DFT results

| formula | symmetry | case | lab value | method | remark | highest-frequency Γ mode without LO–TO splitting [1/cm] |
|---|---|---|---|---|---|---|
| TaAs | I41md | -2.25% biaxial strain in the (001) plane | TaAs (I41md): highest zone-centre phonon 261 cm⁻¹ (at room temperature, by polarised Raman scattering, on a single crystal) | PBE | without LO-TO splitting | 262 |
| In2GaAl3N6 | P3m1, trigonal | pressure: 10 GPa | - | PBE | without LO-TO splitting | 839 |
| ordered Mg0.5Zn0.5O | R-3m, rhombohedral | uniaxially strained by -1.5% along [11-20] | - | PBEsol | without LO-TO splitting | 621 |
| ordered SrZr0.5Ti0.5O3 | P4/mmm, tetragonal | pressure: 5 GPa | - | CHGNet 0.3.0 (machine-learned potential) | without LO-TO splitting | 848 |
| Ga5AlSb6 | Cm, monoclinic | - | - | PET-OMat-S (machine-learned potential) | without LO-TO splitting | 304 |
| SnPbGe2 | Pmm2, orthorhombic | biaxially strained by -2.4% in the (100) plane | - | PET-OMAD-S (machine-learned potential) | without LO-TO splitting | 225 |
| zinc-blende BP | F-43m | +3% biaxial strain in the (001) plane | unstrained BP (zinc blende, F-43m): highest zone-centre phonon 794 cm⁻¹ (300 K, Raman scattering) | MACE-MPA-0 (machine-learned potential) | without LO-TO splitting | 486 |
| CsS2O6 | R-3m, rhombohedral | - | - | PBE | without LO-TO splitting | 732 |
| ordered In0.25Ga0.25Al0.5P | P3m1, trigonal | - | - | r2SCAN | without LO-TO splitting | 450 |
| ordered W0.5Mo0.5N | P3m1, trigonal | uniaxially strained by +2.25% along [0001] | - | PBEsol | without LO-TO splitting | 703 |
| CsAu3Se2 | P-3m1, trigonal | - | - | PBEsol | without LO-TO splitting | 245 |
| TaV2WO8 | Cmm2, orthorhombic | - | - | SevenNet-l3i5 (machine-learned potential) | not the ground state; doubtful: it relaxed to a cell whose proportions differ from the given one's by over 8%; without LO-TO splitting | 791 |
| In2GaAlO6 | P-6m2 | +1.6% uniaxial strain along [0001] | - | PBE | without LO-TO splitting | 667 |
| alpha-alane (AlH3) | - | - | - | PET-MAD-S 1.6+D3(BJ) (machine-learned potential) | without LO-TO splitting | 2090 |
| ordered Cd0.5Zn0.5S0.75Te0.25 | P3m1, trigonal | - | - | Stillinger-Weber (force field) | without LO-TO splitting | 439 |
| GaAl2Bi3 | P3m1, trigonal | - | - | PBEsol | without LO-TO splitting | 291 |
| ScNiSb | F-43m, cubic | lattice parameters set to ScPtSb values | - | PBE | without LO-TO splitting | 180 |
| trigonal Se | P3221, trigonal | pressure: 2 GPa | Se (P3221) at ambient pressure: highest zone-centre phonon 237 cm⁻¹ (Raman-active A1 mode) | PBE+D3(BJ) | without LO-TO splitting | 201 |
| MgGeN2 | P3m1, trigonal | - | - | RPBE | without LO-TO splitting | 762 |
| B1 ZrN | - | - | - | optB86b-vdW | without LO-TO splitting | 494 |
| fluorite-type CoSi2 | Fm-3m, cubic | uniaxial ε_[111] = +2.4%, ε_⊥ = 0 | - | GFN1-xTB (tight binding) | without LO-TO splitting | 316 |
| cubic PbTiO3 | Pm-3m, cubic | - | PbTiO3 (tetragonal perovskite, P4mm): highest zone-centre phonon 626.8 cm⁻¹ (ceramic, 300 K, unpolarised Raman) | PET-MAD-S 1.6 (machine-learned potential) | without LO-TO splitting | 479 |
| wurtzite InP | P63mc | - | InP (zinc blende, F-43m): highest zone-centre phonon 302 cm⁻¹ (confocal micro-Raman) | r2SCAN | without LO-TO splitting | 332 |
| ZrSe2 | - | sheet | - | PBEsol | without LO-TO splitting | 257 |
| Au3Sn | Fm-3m, cubic | - | - | r2SCAN | without LO-TO splitting | 96 |
| cubic Ag2O | Pn-3m, cubic | biaxially strained by +0.8% in the (001) plane | unstrained Ag2O (Pn-3m): highest zone-centre phonon 540 cm⁻¹ (powder, 300 K, far-infrared absorption) | MACE-MPA-0+D3(BJ) (machine-learned potential) | without LO-TO splitting | 520 |
| ZrTa | R-3m, rhombohedral | - | - | LDA | without LO-TO splitting | 200 |
| ZrTa2NbN4 | P2/m, monoclinic | - | - | MACE-MPA-0 (machine-learned potential) | without LO-TO splitting | 484 |
| Ga2AsCl | Pmn21 | +2% biaxial strain in the (001) plane, other dimensions held | - | PBEsol | without LO-TO splitting | 282 |
| Mo3Ni | Pm-3m, cubic | - | - | PBEsol | without LO-TO splitting | 268 |
| SnF2 | P41212, tetragonal | uniaxially strained by +0.8% along [100] | - | PET-OMat-S (machine-learned potential) | without LO-TO splitting | 407 |
| InAl2P2As | P3m1, trigonal | - | - | PBE | without LO-TO splitting | 409 |